First-principles data

We ran DFT-PBE on a sheet of WMoTe4 (+0.8% biaxial strain in its plane) and found that its calculated band gap Eg is 1.01 eV.
We ran DFT-PBEsol on BiScN₂ (C2/m, monoclinic) and found that its average nearest-neighbor distance at the 6-coordinate Bi site is 2.509 Å.
We ran SevenNet-0 (machine-learned potential) on NbMo₂ (I4/mmm, tetragonal) and found that its lowest Γ-point phonon frequency excluding acoustic modes (imaginary reported as negative) is 123.7 cm⁻¹.
Experimentally, unstrained AlSb (zincblende, F-43m) has a band gap of 1.6 eV (0 K). We ran HSE06@PBE on wurtzite aluminum antimonide (P6₃mc, hexagonal) (-1% biaxial strain in the (10-10) plane) and found that its calculated band gap Eg is 1.41 eV.
We ran DFT-r2SCAN on silver aluminate (AgAlO₂) (P6₃/mmc, hexagonal) (+1.5% biaxial strain in the (0001) plane, other dimensions held) (remark: doubtful) and found that its directional harmonic mean hole mass ⟨1/mh*⟩⁻¹ is 2.224 m_e.
We ran DFT-PBEsol on Sc₂GaAlO₆ (P6̄m2, hexagonal) (+1.5% biaxial strain in the (10-10) plane) and found that its volume per atom is 10.8 Å³ per atom.
Measurements on GaSb (F-43m) find a highest zone-centre phonon of 225.6 cm⁻¹ (zinc blende, Raman scattering). When zinc blende gallium antimonide (F4̄3m, cubic) is calculated with DFT-PBEsol (remark: without LO-TO splitting), the top zone-centre optical mode is 220 cm⁻¹.
We ran PET-OMAD-S (machine-learned potential) on ordered GaSb₀.₇₅P₀.₂₅ (P4̄3m, cubic) and found that its E_f is -0.16 eV per atom.
We ran PBE+D3(BJ) on Sn₂PtSe₆ (P3̄m1, trigonal) (+2.4% uniaxial strain along [11-20], other dimensions held) and found that its energy difference ΔE with respect to the unstrained lattice is 4.440 meV/atom and its uniaxial tensile stress (negative in compression) is 2.671 GPa.
Measurements on Ga (Cmce) find a = 4.523, b = 7.661, c = 4.524 Å (diffraction, on the paper's own axes). We ran DFT-PBEsol on Ga (Cmce) (remark: doubtful) and found that its lattice constant b is 7.646 Å.
When Sc₂CaSnO₆ (R3, rhombohedral) is calculated with rigid-ion Morse (force field), the volume per atom is 12.4 Å³ per atom.
We ran LDA (VWN) on ordered LiCl₀.₈Br₀.₂ (I4/mmm, tetragonal) and found that its directional harmonic mean hole mass ⟨1/mh*⟩⁻¹ is 0.941 m_e.
When Zn2STe (P3m1) (-0.75% biaxial strain in the (11-20) plane) is calculated with HSE06@PBE, the calculated direct band gap is 1.087 eV.
We ran DFT-PBEsol on ordered Hf₀.₇₅Zr₀.₂₅O₂ (Pmm2, orthorhombic) (at 2 GPa) and found that its volume per atom is 10.9 Å³ per atom.
When a sheet of MnSiS3 is calculated with rev-vdW-DF2, the net spin moment is 0.47 Bohr magnetons per atom.
When silver diphosphide (AgP₂) (P2₁/c, monoclinic) (-2% biaxial strain in the (001) plane) is calculated with PBEsol+D3, the directional harmonic mean hole mass ⟨1/mh*⟩⁻¹ is 0.309 m_e.